Calculated properties

LAK gives a 2D sheet of W3MoS2Se6 (under an in-plane biaxial strain of +3%) (remark: doubtful) an electron affinity of 4.2 eV.
DFT-PBEsol predicts that LuScO3 (No. 156) has a formation energy of -3.7 eV/atom.
DFT (r2SCAN) gives delafossite AlAgO2 (No. 166) a volume of 10 Å³/atom. Experimentally, AlAgO2 (P63/mmc) has a volume of 11.09 Å³/atom (diffraction).
GW (G₀W₀@LDA) predicts that antifluorite Na2O (biaxially strained by +1.6% in the (110) plane) has a computed smallest direct gap of 3.887 eV.